GaScSiO<sub>5</sub> (Pnma), ion: H, by: interstitial, directions: 1 / a learned potential (on structures that it relaxed and DFT didn't) / E<sub>m</sub> (H_i, lowest-barrier path, MLIP): 0.16 eV
CoYSi (P4/nmm) / DFT-r2SCAN / bulk modulus B<sub>0</sub>: 96 GPa
Pa<sub>3</sub>LuN<sub>4</sub> (P4/nmm), (110) facet / DFT-r2SCAN / work function Φ: 2.3 eV
GaYCaGeO<sub>6</sub> (Pm), point defect H<sub>i</sub> / the study of a defect in HSE06 (on r²SCAN+rVV10's structures) / HSE06 donor ionisation energy of interstitial hydrogen (level below E<sub>C</sub>): 0.24 eV / acceptor transition level of the defect above the valence band maximum (HSE06): 4.90 eV / min(E<sub>T</sub> − E<sub>V</sub>, E<sub>C</sub> − E<sub>T</sub>) for the deepest defect level in HSE06: 0.24 eV
Sr2N (R-3m) / r²SCAN+rVV10 / D<sub>calc</sub>: 3.57 g/cm^3 / energy relative to competing phases: -94 meV atom⁻¹ / cohesive energy: 3.61 eV atom⁻¹ / N(E<sub>F</sub>): 0.29 per eV per atom [lab value: density = 3.547 g/cm³ (X-ray)]
Hf<sub>3</sub>GaGd<sub>2</sub>N<sub>3</sub> (Cmcm) / DFT-r2SCAN / rigidity modulus: 110 GPa / E: 268 GPa
Ba2AcSF5 (P4/nmm) / DFT-r2SCAN / average volume per atom: 20 Å3/atom
Ru<sub>4</sub>Y<sub>5</sub>Te<sub>5</sub> (P4/n) / r²SCAN+rVV10 / D<sub>calc</sub>: 7.69 g/cm^3 / energy relative to competing phases: 289 meV atom⁻¹ / cohesive energy: 5.21 eV atom⁻¹ / N(E<sub>F</sub>): 0.43 per eV per atom
Lu<sub>7</sub>TlGe<sub>4</sub>O<sub>20</sub> (P1), (001) facet / DFT-r2SCAN / surface formation energy: 0.7 J/m^2
NiTi13Ge2O32 (Immm) / r²SCAN+U / ΔH<sub>f</sub>: -2.9 eV atom⁻¹
UCaK<sub>4</sub>Si<sub>4</sub>O<sub>14</sub> (P-4n2) / DFT-HSE06 / average volume per atom: 15 Å3/atom
tin(II) telluride (P2<sub>1</sub>3) / DFT-HSE06 / calculated minimum vertical gap between the valence and conduction bands: 1.25 eV / calculated E<sub>gap</sub> with SO coupling: 1.12 eV [lab value: SnTe (rock salt, Fm-3m): band gap = 0.18 eV]
Ca2MgSc2HfO8 (P21/c) / HSEsol / average volume per atom: 11 Å3/atom
copper strontium tin selenide (Ama2) / r²SCAN+rVV10 / average volume per atom: 25 Å3/atom
Sn<sub>2</sub>HfMg<sub>2</sub>Se<sub>8</sub> (P2<sub>1</sub>) / r²SCAN+rVV10 / rigidity modulus: 21 GPa / E: 55 GPa
InRbO<sub>2</sub> (R-3m), (10-11) facet / DFT-r2SCAN / surface formation energy: 0.6 J/m^2
Ta6Ru6AsTe23 (Cm) / DFT-r2SCAN / D<sub>calc</sub>: 7.80 g/cm^3 / energy relative to competing phases: 23 meV atom⁻¹ / cohesive energy: 4.30 eV atom⁻¹ / N(E<sub>F</sub>): 0.09 per eV per atom
Co2FeAl (P4/mmm), (103) surface / DFT-r2SCAN / work function Φ: 4.6 eV
ordered CdSn<sub>0.5</sub>Ge<sub>0.5</sub>P<sub>2</sub> (I-4) / the study of doping limits (r²SCAN, against HSE06's band edges) / depth of the n-type pinning level below the bottom of the conduction band: -0.15 eV / p-type doping limit above the VBM: 0.17 eV
TiGaF<sub>7</sub> (P3<sub>1</sub>21) / DFT-r2SCAN / bulk modulus B<sub>0</sub>: 32 GPa
gallium sesquisulfide (Cmc2<sub>1</sub>) / HSEsol / net spin moment: 0.0 Bohr magnetons per atom
IrLa<sub>2</sub> (P-3m1) / DFT-r2SCAN / ΔH<sub>f</sub>: -0.7 eV atom⁻¹
tungsten diboride (R-3m), (20-25) facet / DFT-r2SCAN / work function Φ: 4.5 eV
PdLaGe<sub>2</sub> (Cmcm) / DFT-r2SCAN / bulk modulus B<sub>0</sub>: 97 GPa
Sc<sub>2</sub>Ba<sub>3</sub>O<sub>5</sub>Cl<sub>2</sub> (I4/mmm) / an estimate of Ce³⁺'s light (r²SCAN+U ΔSCF and a learned potential's force constants) / estimated Stokes shift of the Ce³⁺ emission: 0.74 eV / est. emission FWHM per band (Ce³⁺ doublet, 300 K): 333 meV
Mg<sub>2</sub>NBr (Pna2<sub>1</sub>) / DFT-r2SCAN / D<sub>calc</sub>: 3.08 g/cm^3 / energy relative to competing phases: 96 meV atom⁻¹ / cohesive energy: 3.51 eV atom⁻¹
Pb<sub>3</sub>BaS<sub>4</sub> (Pm-3m) / G0W0 with spin-orbit coupling / calculated energy band gap: 0.8 eV
IrTaGe (Pnma) / DFT-r2SCAN / net spin moment: 0.0 Bohr magnetons per atom
Lu2MgHfO6 (P21/c) / DFT-r2SCAN / bulk modulus B<sub>0</sub>: 160 GPa
Zr<sub>16</sub>Li<sub>7</sub>N<sub>24</sub> (Pmmm) / DFT-r2SCAN / ΔH<sub>f</sub>: -1.7 eV atom⁻¹
Pb2Mn3O8 (C2/m) / r²SCAN+U / average volume per atom: 13 Å3/atom
NaAlGeO4 (I-4) / DFT-r2SCAN / hole self-trapping energy: 1.09 eV / separation between the STH level and the top of the valence band: 2.53 eV / O-site self-trapped hole (STH) level above the valence band edge: 2.53 eV